DFT results

crystal; symmetry; system; experimental value; theory; remark; result
intermetallic Ti2VRh9; P-3m1; -; -; PBEsol; -; "isotropic aggregate VP 6.600 km/s; polycrystalline transverse sound velocity 3.772 km/s; θD^el 523.5 K"
intermetallic Pt5Ga; P-62m; -; -; PBEsol; -; lowest Γ-point phonon frequency excluding acoustic modes (imaginary reported as negative) 55.90 cm⁻¹
MgZnAl; P-62m; -; -; revTPSS; -; electronic density of states near the Fermi level (within about 0.2 eV) 0.339 states/eV per atom
Ga4SnGe3Se4; Cm; -; -; rVV10; -; energy of mixing ΔE_mix (reference states: GaGeSe and GaSnSe, both in space group R-3m) 3.473 meV/atom
Y2S3 (yttrium sulfide); R-3c; -; Y2S3 (monoclinic, P21/m): band gap = 2.58 eV; HSE06; -; calculated minimum direct energy gap 3.693 eV
KLiCdO2; P3m1; -; -; r2SCAN; -; maximum zone-centre phonon frequency ω_max of the modelled cell 512.0 cm⁻¹
B1 HfN; -; -; -; LDA; -; "electronic density of states near the Fermi level (within about 0.2 eV) 0.291 states/eV per atom; average electron speed at the Fermi level 11.28 10⁵ m/s"
SrNiRuGe2 (strontium nickel ruthenium germanide); I-4m2; -; -; GAM; -; formation energy per atom -0.21 eV atom⁻¹
ordered CdSe0.2Te0.8; R3m; -2% (0001) biaxial strain; -; Stillinger-Weber (force field); without LO-TO splitting; ω_max(Γ) 241 cm⁻¹
intermetallic Fe2CoPtNi2; P4mm; (110) biaxial strain, ε∥ = -2.4%, ε⊥ = 0; -; r2SCAN; without LO-TO splitting; ω_max(Γ) 315 cm⁻¹
ordered Sb2S0.5Se2.5; C2/m; -; -; r²SCAN+D3(BJ); -; electronic density of states near the Fermi level (within about 0.2 eV) 0.101 states/eV per atom
Fr2CaZnI6; P-3m1; -; -; r²SCAN+SOC; -; volume per atom 44.1 Å3/atom
intermetallic TiRu2; Fd-3m; constrained to the TiCo2 lattice; -; TPSS; -; electronic density of states near the Fermi level (within about 0.2 eV) 0.960 states/eV per atom
CaTe; F-43m; at 1.5 GPa; -; HSE06; -; calculated minimum direct energy gap 3.907 eV
Ca2Ta2O7 (calcium tantalum oxide); C2/m; -; -; HSE03+SOC; -; calculated minimum direct energy gap 6.134 eV
Ag3Ge (silver germanide); Pm-3m; -; -; r2SCAN; -; "electronic density of states near the Fermi level (within about 0.2 eV) 0.317 states/eV per atom; average electron speed at the Fermi level 10.74 10⁵ m/s; direction-averaged ωp 7.728 eV; product of resistivity and electron mean free path, averaged over directions 9.458 10⁻¹⁶ Ω m²"
Mg2GeO4; Cmc21; -; -; r2SCAN; -; electron effective mass 0.35 mₑ
InMnO3 (indium manganese oxide); P63/mmc; under 3 GPa; InMnO3 (hexagonal ferroelectric P6_3cm, P63cm) at ambient pressure: highest zone-centre phonon = 680 cm⁻¹ (10 K, polarised Raman spectroscopy); r2SCAN; without LO-TO splitting; ω_max(Γ) 724 cm⁻¹
ordered AlAs0.25Sb0.75; Amm2; -; -; WC; -; calculated band-gap energy 0.43 eV
ordered Hf0.5Zr0.5O2; Pmn21; -; -; HSEsol; -; calculated band-gap energy 4.56 eV
intermetallic VCuAl; P4/nmm; -; -; AM05; -; electronic density of states near the Fermi level (within about 0.2 eV) 0.502 states/eV per atom
Al4S4TeSe; Cm; -; -; PET-MAD-S 1.6+D3(BJ) (machine-learned potential); -; compression modulus 33 GPa
intermetallic OsGa3; P42/mnm; -1.2% (001) biaxial strain; -; r2SCAN; -; relative change in the (001) interplanar spacing 1.232 %
LuInF4 (lutetium indium fluoride); C2/c; -; -; HSE06; -; calculated band-gap energy 3.41 eV
Zn2Ge2P3Sb; C2; -1.2% uniaxial strain along [010]; -; HSE06; -; "a-axis lattice constant 12.41 angstrom; lattice parameter b 5.552 angstrom; cell length c 5.683 angstrom; calculated density 4.649 g/cm³; avg. NN distance rNN 2.382 angstrom; shortest Sb nearest-neighbour distance 2.584 angstrom"
NaMnSe2 (sodium manganese selenide); I-4m2; -; -; HSE06; -; "stiffness matrix element C44 -1.22 GPa; highest spin magnetic moment among all atomic sites 4.364 μ_B"
TlInF2 (thallium indium fluoride); Imma; -; -; LDA; doubtful; harmonic mean of the directional hole effective masses 0.962 mₑ
RbK2ReO4 (rubidium potassium rhenium oxide); I-4; -; -; r²SCAN+rVV10; doubtful; harmonic mean of the directional hole effective masses 4.617 mₑ
HfNb3N4 (hafnium niobium nitride); Pmm2; -; -; HSE06; -; electronic density of states near the Fermi level (within about 0.2 eV) 0.319 states/eV per atom
NbWRu6Si4 (niobium tungsten ruthenium silicide); I4/mmm; under 4 GPa; -; LDA; -; electronic density of states near the Fermi level (within about 0.4 eV) 0.495 states/eV per atom
intermetallic ScPtPdIn; F-43m; (111) biaxial strain, ε∥ = -3.6%, ε⊥ = 0; -; MACE-MPA-0 (machine-learned potential); without LO-TO splitting; ω_max(Γ) 233 cm⁻¹
ScInTeS5; P1; -; -; HSE06; -; θD^el 187.2 K